Calculated properties

At the DFT-PBEsol level, CuPt-ordered GaP0.5As0.5 [#160] ((0001)-plane biaxial strain: -1%) shows a computed lowest direct band-gap energy E_dir of 1.037 eV. Experiment gives GaP0.5As0.5 (alloy, F-43m) a smallest direct gap of 2.04 eV (polycrystal, 1e+17 carriers per cm³, 300 K, electroreflectance). According to PBE+D2, Pd6GeSi2 [#174] ((0001) in-plane biaxial strain of +3%, no out-of-plane cell relaxation) (remark: doubtful: the k-mesh, or the interpolation on it, may be too coarse) has a density of states within about 0.2 eV of the Fermi energy of 0.240 states/eV per atom. According to PBEsol+D3(BJ), beta-MgCl2 [P-3m1] (+0.5% biaxial strain in the (0001) plane) has a minimum optical phonon frequency ω_min at the Γ point (imaginary modes negative) of 171.9 cm^-1. At the WC level, La2FeAlO6 [#123] (remark: doubtful: it includes the strain energy of another functional's geometry) shows a ΔHf of -2.9 eV per atom. At the SCAN level, Na5Sb5P6H2 [#8] shows a computed lowest direct band-gap energy E_dir of 0.859 eV. According to DFT (LDA), ordered W0.5Mo0.5S1.5Se0.5 [#156] has a cell volume per atom of 18 Å³ per atom. At the DFT-PBEsol level, KLaTi2O6 [#38] shows a unit-cell edge length a of 7.799 Å, a b of 5.493 Å, a lattice constant c of 5.493 Å, a calculated density of 5.218 g/cc, an average nearest-neighbor distance ⟨dNN⟩ of 2.082 Å and a shortest La–neighbor distance in the first coordination shell of 2.627 Å. According to PET-MAD-S 1.6 (machine-learned potential), Zn2STe [P3m1] (at 0.5 GPa) (remark: without LO-TO splitting) has a highest phonon wavenumber at q = 0 (without LO–TO splitting) of 295 cm^-1. According to PBE+D3, Ca3BaO [#221] has a ΔHf of -0.8 eV per atom. At the DFT-PBE level, KAgVF6 [#216] shows a ΔHf of -2.5 eV per atom. At the DFT-r2SCAN level, Y4Sb2S3 [#215] shows a ΔHf of -1.3 eV per atom. According to DFT-PBEsol, PbIrPAs [P3m1] has a cell volume per atom of 24 Å³ per atom. According to DFT-PBEsol, ordered Hf0.25Zr0.75C [#123] ((001)-plane biaxial strain: -1%) has a lattice strain perpendicular to the (001) planes of 0.426 %. At the LAK level, α-tin selenide (uniaxial [100] strain of +0.5%) (remark: doubtful: the k-points may have missed a band edge, or a crossing of bands) shows a computed lowest direct band-gap energy E_dir of 1.426 eV. Measurements on unstrained SnSe (orthorhombic (GeS-type, Pnma)) find a smallest direct gap of 1.07 eV (single crystal, 20 K, photoreflectance). According to DFT-PBE, IrCo3GeSi3 [#146] (at 5 GPa) has a dilatation ΔV/V of -2.215 %. According to DFT-PBEsol, ScAlIn2O6 [#146] (uniaxial [0001] strain of -1.5%) (remark: doubtful) has a hole conductivity effective mass (directional harmonic mean) of 3.055 m_e. At the DFT-PBE level, PtInAl [F-43m] shows a ΔHf of -0.6 eV per atom. According to r2SCAN+D3(BJ), SnZnO2 [P4mm] (at 0.5 GPa) has a density of states within about 0.4 eV of the Fermi energy of 0.136 states/eV per atom. According to WC, thiospinel nickel cobalt sulfide (remark: doubtful: it includes the strain energy of another functional's geometry) has a ΔHf of -0.6 eV per atom. According to DFT-r2SCAN, NaMnVF6 [#102] ((001)-plane biaxial strain: -0.5%) has a unit-cell edge length a of 4.824 Å, a lattice constant c of 9.747 Å, a calculated density of 3.557 g/cc, an average nearest-neighbor distance ⟨dNN⟩ of 1.989 Å, a shortest F–neighbor distance in the first coordination shell of 1.930 Å and a longest F–X distance (X = first-shell neighbor) of 2.484 Å. According to DFT-PBEsol, anticotunnite lithium sulfide has a cell volume per atom of 14 Å³ per atom. In experiments on Li2S (Fm-3m), the volume is 15.62 Å³/atom (diffraction). At the DFT-r2SCAN level, RuRh [#166] ((11-20)-plane biaxial strain: -1.5%) shows a lattice constant c of 13.02 Å, a calculated density of 12.66 g/cc, an average nearest-neighbor distance ⟨dNN⟩ of 2.651 Å, a shortest Ru–neighbor distance in the first coordination shell of 2.651 Å, a longest Ru–X distance (X = first-shell neighbor) of 2.700 Å and a lattice strain perpendicular to the (11-20) planes of 0.914 %. According to PBE+U, ZrSi3O8 [#65] (with the lattice vectors of GeSi3O8) has a computed lowest direct band-gap energy E_dir of 3.191 eV. According to PBE+D3(BJ), HfPtSe4 [#10] ((100)-plane biaxial strain: -2.4%) has a longest Se–X distance (X = first-shell neighbor) of 2.650 Å and a lattice strain perpendicular to the (100) planes of 2.154 %.